PbCdSSe (R3m) (+1.5% (0001) biaxial strain) was studied in PBE0, where its calculated bandgap equals 1.82 eV.
Within HSE06@PBE, ordered Mg0.4Zn0.6O (Cm) (+1.5% [100] uniaxial strain) is found to have a calculated lowest direct band-gap energy E_dir of 3.450 eV. When Mg0.4Zn0.6O (alloy, wurtzite, P63mc) is measured, the optical gap is 4.35 eV (film, 298 K, direct-gap plot, excitonic edge, barrier layer, optical transmittance).
AgCoO2 (R-3m) was studied in DFT-PBEsol (remark: doubtful: the cell is unstable against strain in DFT), where its elastic stiffness coefficient c11 equals 318.2 GPa, its elastic stiffness coefficient c12 equals 127.4 GPa, its elastic stiffness coefficient c13 equals 80.31 GPa, its elastic stiffness coefficient c33 equals 149.3 GPa and its elastic stiffness coefficient c44 equals -21.71 GPa.
Ir4NiSi10 (I4/m) was studied in LDA (VWN), where its DOS near EF (about ±0.4 eV) equals 0.296 states/eV per atom.
Within PET-OMat-S (machine-learned potential), InF3 (R-3c) is found to have an atomic volume of 16.2 Å3/atom. Experimentally, it has a volume of 15.19 Å³/atom (diffraction).
Ge5O6 (P21/c) was studied in rev-vdW-DF2, where its theoretical density equals 4.864 g/cm³, its mean nearest-neighbour distance equals 1.908 Å, its lattice parameter a equals 12.69 Å, its lattice constant b equals 4.568 Å, its length of lattice vector c equals 5.415 Å and its lattice angle β of the conventional cell equals 92.62 °.
cubic CsGeBr3 (Pm-3m) was studied in DFT-r2SCAN, where its harmonic average of the effective mass of holes over crystal directions equals 0.068 m_e.
Within DFT-PBEsol, FePtPdNi (R3m) (-1% (10-10) biaxial strain) is found to have a strain along the (10-10) plane normal of 0.887 %.
HfZr2N3 (P-3m1) was studied in DFT-PBE (remark: doubtful: it includes the strain energy of another functional's geometry), where its heat of formation equals -1.73 eV atom⁻¹.
RhCu (Pmma) was studied in MACE-MPA-0 (machine-learned potential), where its compression modulus equals 163 GPa.
ε-NbN (P63/mmc) (input structure: variant 1 in space group P63/mmc) was studied in DFT-r2SCAN, where its DOS near EF (about ±0.2 eV) equals 0.573 states/eV per atom.
Within DFT-PBEsol, AgCuCl2 (R3m) (at 1.5 GPa) is found to have a calculated bandgap of 0.62 eV.
Hf3CN2 (P21/m) was studied in DFT-r2SCAN, where its atomic volume equals 11.8 Å3/atom.
ordered Hf0.5Zr0.5NbO4 (Pmm2) (+1% (001) biaxial strain) was studied in DFT-PBEsol, where its lattice parameter a equals 3.588 Å, its lattice constant b equals 7.154 Å, its length of lattice vector c equals 5.031 Å, its theoretical density equals 7.503 g/cm³, its mean nearest-neighbour distance equals 2.058 Å and its d_min(Nb–first shell) equals 2.031 Å.
Within vdW-DF-C09, MnFe2Pd3Ni6 (Pmm2) (+0.8% biaxial strain in the (001) plane) is found to have a calculated bandgap of 0.00 eV.
Within DFT-PBEsol, a sheet of Sn3PbS2Se2 (-1.5% biaxial strain in its plane) is found to have a calculated lowest direct band-gap energy E_dir of 1.062 eV.